Computed values

compound  space group  case  theory  remark  net magnetization [μ_B/atom]  experiment
Ir6CrTi  P4/mmm  -  DFT-LDA  -  0.05  -
ZnMnSe2  R-3m  -  optPBE-vdW  not the ground state  1.24  -
Ni2In-type CoMnGe  -  +0.8% isotropic strain within the (10-10) plane  HSE06 hybrid DFT  -  1.60  unstrained CoMnGe (Ni2In type, P63/mmc): saturation moment per atom = 0.92 μB
Co5Nb  Cmmm  -  DFT (PBEsol)  -  0.78  -
AlFeRuHf  F-43m  -  DFT (PBEsol)  -  0.19  -
Fe2TlNaS4  C2  -  PBEsol+SOC  -  0.00  -
Al2PdCuZr2  C2/m  -  HSE06 hybrid DFT  -  0.36  -
FeMnB2  Amm2  +4.5% biaxial strain parallel to (001), zero out-of-plane strain  DFT-LDA  -  0.87  unstrained FeMnB2 (alloy, Pnma): saturation moment per atom = 0.6816 μB (magnetometry)
Mo2Co3Pt  P-6m2  -  r2SCAN meta-GGA  -  0.74  -
HgMnMg2Te4  P3m1  -  r2SCAN meta-GGA  not the ground state  0.62  -
Al2Co2Ti  I4/mmm  -  HSE06 hybrid DFT  -  0.60  -
NiWO4  P2/c  +2% biaxial strain in the (001) plane, other dimensions held  DFT (PBEsol)  not the ground state  0.33  -
TiMnCu2S2Se2  Fmm2  -  MS0  not the ground state  0.62  -
WCrCl5F  P1  -  r2SCAN meta-GGA  not the ground state  0.10  -
IrClBr3  Cc  -  rVV10  -  0.11  -
NiCN2  R-3m  -  HSE06 hybrid DFT  -  0.00  -